Calculated properties

beta-gallium(II) sulfide (P63/mmc, hexagonal)
functional: PBE0
calculated band-gap energy: 3.08 eV
experimental value: band gap 2.5 eV

ZrPd2Ag (I4/mmm)
functional: r2SCAN+SOC
calculated band-gap energy: 0.00 eV

orthorhombic Hg2TeSe (Pmn21, orthorhombic)
functional: r2SCAN+D4
calculated band-gap energy: 0.31 eV

orthorhombic WNbCSi (Pmm2, orthorhombic)
functional: PBEsol+DMFT
calculated band-gap energy: 0.00 eV

HfZrMoAu (F-43m)
functional: DFT (LDA)
calculated band-gap energy: 0.00 eV

Sc4Zn3CdSn4 (Imm2)
functional: r2SCAN+D3(BJ)
calculated band-gap energy: 0.00 eV

tetragonal LaEuPo2 (P4/mmm, tetragonal), shear strain of +1.5% between the [001] and [100] directions
functional: DFT (r2SCAN)
calculated band-gap energy: 0.00 eV

orthorhombic YTaN2O (Pmc21, orthorhombic)
functional: MN12-SX
calculated band-gap energy: 2.56 eV
experimental value: YTaN2O (alloy, Pnma): band gap 2.1 eV (diffuse reflectance)